First-principles data

Calculations on a freestanding sheet of AsBrZr [P3m1, no. 156] (2 layers) with PBE+D3(BJ) yield a conduction-band effective mass of 1.42 m0.

Calculations on the (110) surface of HfTiSi4 [F222] (4.3 Å film) with PET-OMat-S (machine-learned potential) yield a specific surface energy of 1.79 J m-2.

With MACE-MPA-0 (machine-learned potential), we obtain for the Ni-Ag-Cu compound NiAgCu4 [Cm, no. 8] a B0 of 130 GPa.

Calculations on AlInPSb(11-20) [R3m, no. 160] (8.5 Å film) with HSE06@PBE yield an ionization potential of 5.39 eV.

With PBE+D3(BJ), we obtain for a freestanding sheet of ReS3TeV [Pmn21, no. 31] (1 layer) a cleaving energy of 0.61 J m-2.

Calculations on Ag substituting for Pt (site 1 of 3) in Y3Pt4 [R-3] (1 in 16) with r²SCAN yield a density of electronic states g(E) within roughly 0.4 eV on either side of the Fermi level of 0.442 states/eV per atom.

With LDA, we obtain for CdZnO2 [P3m1] a VRH shear modulus G of 24.49 GPa, an isotropic Young's modulus in the Voigt–Reuss–Hill (VRH) scheme of 69.05 GPa, an elastic stiffness constant C11 of 154.0 GPa, an elastic stiffness constant C12 of 104.2 GPa, an elastic stiffness constant C13 of 107.5 GPa and an elastic stiffness constant C33 of 221.0 GPa.

With PBE+D3(BJ), we obtain for a bismuth-for-tellurium substitution in Hf2Se5TeZr [P3m1, no. 156] (1 in 4) an a of 3.722 Å, a c of 18.62 Å, an average distance from the dopant site to its 3 nearest neighbors of 3.072 Å and a relative change in volume per atom of -0.333 %.

Calculations on the (11-20) surface of AlCu [R-3m] (8.3 Å film) with RPBE yield a computed bandgap of 0.00 eV. As measured, bulk AlCu (body-centered orthorhombic) has a band gap of 0 eV (metallic, no gap).

With LAK, we obtain for a phosphorus-for-silicon substitution (next to 4 Si) in GeSi5Sn2 [R3m, no. 160] (1 in 20) (remark: doubtful: it includes the strain energy of another functional's geometry) a substitution energy of 0.65 eV.

Calculations on the zirconium titanium silicide ZrTiSi4 [Amm2, no. 38] with GGA-PBE yield a density of electronic states g(E) within roughly 0.4 eV on either side of the Fermi level of 0.286 states/eV per atom.

Calculations on BaNCSCl [P21/m] with GGA-PBEsol yield an average volume per atom of 22.6 A^3/atom. Experiment gives it a volume of 23.32 Å³/atom (diffraction).

Calculations on S7Sb8SeTe4 [Pm, no. 6] with HSE06@PBE yield a computed bandgap of 0.80 eV.

Calculations on the (100) face of Co-Ni-Al compound CoNiAl2 [Pmma, no. 51] (8.1 Å film) with BLYP (remark: doubtful: it includes the strain energy of another functional's geometry) yield a specific surface energy of 1.16 J m-2.

Calculations on cubic Br6K2Pt(111) [Fm-3m, no. 225] (17.3 Å film) with HSE06@PBE yield a computed minimum direct band gap of 2.257 eV.

With r²SCAN, we obtain for a freestanding sheet of niobium selenide NbSe2 [P63/mmc, no. 194] (2 layers) a work function φ of 5.72 eV. In the lab, NbSe2 (P63/mmc) shows a work function of 5.9 eV.